At the PBE level, RbSrCoH6 (space group P63mc) shows a calculated minimum vertical gap between the valence and conduction bands of 2.27 eV.

At the PBE level, NbB2 (niobium diboride) (space group I41/amd) shows a mass density of 6.84 g cm⁻³, a formation energy ΔE_cp relative to the most competing phases of 17 meV atom⁻¹, a cohesive energy per atom of 7.21 eV/atom and a density of states at the Fermi level of 0.35 per eV per atom. In the lab, NbB2 (P6/mmm) shows a cohesive energy of 480.3 kcal/mol (derived from formation enthalpy at 298 K). In the lab, NbB2 (hexagonal, P6/mmm) shows a density of 6.98 g/cm³.

According to r²SCAN+U+rVV10, SrCrTeO6 (space group C2) has a magnetic moment per atom of 0.0 Bohr magnetons per atom.

According to LDA, YPt4Cd (space group F-43m) (compare: elements) has a LDA equilibrium volume of 17.28 A^3/atom and an E_form calculated within the LDA of -0.813 eV/atom.

At the r²SCAN level, UN (uranium nitride) (space group R-3m) shows a mass density of 14.14 g cm⁻³, a cohesive energy per atom of 6.64 eV/atom and a density of states at the Fermi level of 0.604 per eV per atom. As measured, UN (Fm-3m) has a cohesive energy of 1286 kJ/mol, or 6.664 eV per atom (heats of formation). As measured, UN (cubic, Fm-3m) has a density of 14.32 g/cm³ (theoretical density).

At the r²SCAN level, Ba4Cu2Fe2O9 (space group C2) shows a maximum on-site magnetic moment of 3.43 μ_B, a μ_0M of 0.00 T and an energetic preference for ferromagnetism over the lowest-lying alternative ordering of -364.6 meV per magnetic atom.

At the r²SCAN level, GdMgAlTe4 (space group I222) shows a magnetic moment per atom of 0.0 Bohr magnetons per atom.

At the r²SCAN level, ScNiSn (space group P63mc) shows a cell volume per atom of 18 A^3/atom. In the lab, ScNiSn (Pnma) shows a volume of 18.03 Å³/atom (diffraction).